Simulation summary

crystal & symmetry & case & method & remark & result & measured \\
\hline
O6 Sr1 Ta2 & C2/m & - & DFT-r2SCAN & without LO-TO splitting & ω$_{max}$(Γ) 859 cm⁻¹ & - \\
Cu2 O4 Si1 & I$\bar{4}$2d & - & optB88-vdW+U & - & net spin moment 0.29 Bohr magnetons per atom & - \\
orthorhombic NiGe & Pnma & (010) plane strained biaxially by +0.8% & DFT-HSE06 & - & V/N 13.2 Å³/atom & unstrained NiGe (Pnma): volume 13.40 Å³/atom (diffraction) \\
Mo1 Si2 Ti3 & Cmmm & - & SevenNet-l3i5 (machine-learned potential) & - & E$_{f}$ -0.59 eV atom⁻¹ & - \\
Mg2YCu2 & I4/mmm & - & SevenNet-0 (machine-learned potential) & - & E$_{f}$ -0.15 eV atom⁻¹ & - \\
Cs2AgTaSe4 & Fddd & -1% uniaxial strain along [010] & DFT-r2SCAN & without LO-TO splitting & ω$_{max}$(Γ) 283 cm⁻¹ & - \\
fluorite-type PtAl2 & Fm-3m & +3.38% shear strain between [001] and [110] & mBEEF & - & electronic density of states near the Fermi level (within about 0.2 eV) 0.377 states/eV per atom; average electron speed at the Fermi level 10.24 10⁵ m/s; total energy per atom referenced to zero strain 3.388 meV atom⁻¹; shear stress 1.803 GPa & - \\
Ga1 O1 & Imm2 & uniaxial strain ε = +0.5% along [010] & vdW-DF3-opt1 & - & total energy per atom referenced to zero strain -0.016 meV atom⁻¹; σ (uniaxial, tension positive) 0.458 GPa & - \\
ordered Zn$_{0.25}$Cd$_{0.25}$Hg$_{0.5}$Se$_{0.25}$S$_{0.5}$Te$_{0.25}$ & Pm & - & N12 & - & E$_{f}$ -0.30 eV atom⁻¹ & - \\
ordered ZrCuAgIn$_{0.5}$Al$_{0.5}$ & P$\bar{4}$m2 & using the Zr$_{2}$Pd$_{2}$Ag$_{2}$InAl cell parameters & DFT-PBEsol & - & bulk resistivity at room temperature 27.1 μΩ-cm & - \\
Cd1 Cu2 S1 Se3 Sn1 & Cm & - & DFT-r2SCAN & - & mass density 5.501 g/cm^3; average nearest-neighbor distance 2.396 Å; unit-cell edge length a 8.172 Å; lattice constant b 8.183 Å; length of lattice vector c 6.965 Å; lattice parameter β (conventional cell) 125.6 ° & - \\
Al6 O12 W1 & R$\bar{3}$ & - & MACE-MPA-0 (machine-learned potential) & - & bulk modulus K 211 GPa & - \\
TiCrRu5Ir & Amm2 & at 4 GPa & DFT-r2SCAN & - & V/N 13.5 Å³/atom & - \\
ordered Cd$_{0.25}$Zn$_{0.75}$S & Pmm2 & - & DFT-PBEsol & - & computed energy gap 1.67 eV & Cd0.25Zn0.75S (alloy, P63mc): band gap 3.2 eV (film, optical absorption) \\
La1 Pd1 Rh1 Y1 & Amm2 & - & PET-OMat-S (machine-learned potential) & - & lowest q = 0 optical phonon frequency ν$_{opt}$ (minus sign if imaginary) 71.35 cm⁻¹ & - \\
ordered Mg$_{0.25}$Hg$_{0.25}$Zn$_{0.5}$Te & R3m & - & PET-OMat-S (machine-learned potential) & - & V/N 32.6 Å³/atom & - \\
ordered Mo$_{0.5}$W$_{1.5}$Nb & P4/mmm & - & DFT-r2SCAN & without LO-TO splitting & ω$_{max}$(Γ) 263 cm⁻¹ & - \\
Al3 Ni2 Rh1 & P$\bar{3}$m1 & - & DFT-r2SCAN & - & mass density 6.755 g/cm^3; average nearest-neighbor distance 2.505 Å; unit-cell edge length a 4.112 Å; length of lattice vector c 5.056 Å; average nearest-neighbor distance at the 8-coordinate Rh site 2.534 Å & - \\
ordered SnPtS$_{1.5}$Se$_{2.5}$ & Pm & - & rVV10 & - & E$_{f}$ -0.40 eV atom⁻¹ & - \\
Au3 Ba2 & R$\bar{3}$m & - & DFT-r2SCAN & - & phonon contribution to the basal-plane electrical resistivity at 300 K 32.34 μΩ-cm; phonon-limited resistivity along the c axis at 300 K 37.99 μΩ-cm; total EPC strength λ 0.335; electron MFP at 300 K 7.107 nm & - \\
Sc2 Te3 & R$\bar{3}$c & - & DFT-r2SCAN & - & unit-cell edge length a 7.270 Å; length of lattice vector c 20.00 Å; mass density 5.144 g/cm^3; average nearest-neighbor distance 2.912 Å & Sc2 Te3 (hexagonal): density 5.29 g/cm³ (298 K) \\
GaSiO3 & P-31m & - & HSE06+BSE & - & n(589 nm) with excitonic effects 1.864 & - \\
ordered Mg$_{0.2}$Zn$_{0.8}$S$_{0.2}$Se$_{0.8}$ & R3m & external pressure of 3 GPa & DFT-HSE06 & - & computed energy gap 2.76 eV & - \\
Bi1 K1 Se2 & R3m & - & MACE-MPA-0+D3(BJ) (machine-learned potential) & - & elastic stiffness constant C$_{44}$ 19.18 GPa; Poisson's ratio (Hill) 0.299; speed of sound (longitudinal, polycrystalline) 3.311 km/s; polycrystalline transverse sound velocity 1.774 km/s; Debye temperature (elastic) 189.6 K & - \\
Hf2 Mo1 N6 Zr3 & P$\bar{6}$2m & - & DFT-PBEsol & - & E$_{f}$ -1.63 eV atom⁻¹ & - \\
Ca1 Ge2 O5 & P$\bar{1}$ & (100) plane strained biaxially by +2% & r2SCAN+D3(BJ)-ATM & - & total energy per atom referenced to zero strain 8.497 meV atom⁻¹; average in-plane normal stress (+ tensile, − compressive) 5.906 GPa & - \\
Si1 Sr1 Zn1 & P6$_{3}$/mmc & - & MACE-MPA-0 (machine-learned potential) & - & E$_{f}$ -0.43 eV atom⁻¹ & - \\
half-Heusler TiPtGe & F-43m & - & DFT-HSE06 & - & computed energy gap 1.64 eV & - \\
Cd3 Mg1 Se6 Zn2 & P3m1 & - & PET-OMat-S (machine-learned potential) & - & V/N 27.3 Å³/atom & - \\
B1 Mg3 N3 & P4/mmm & - & WC & doubtful: the gap is so narrow that the bands may be inverted & m$_{h}$* (harmonic average over directions) 0.999 mₑ & - \\
Be2 Cu1 In1 Te4 & I$\bar{4}$2m & using the Be$_{2}$CuGaTe$_{4}$ cell parameters & DFT-PBEsol & without LO-TO splitting & ω$_{max}$(Γ) 482 cm⁻¹ & - \\
As1 B4 P3 & Cm & - & DFT-HSE06 & - & mass density 3.635 g/cm^3; average nearest-neighbor distance 1.966 Å; unit-cell edge length a 12.06 Å; lattice constant b 3.226 Å; length of lattice vector c 5.589 Å; lattice parameter β (conventional cell) 117.6 ° & - \\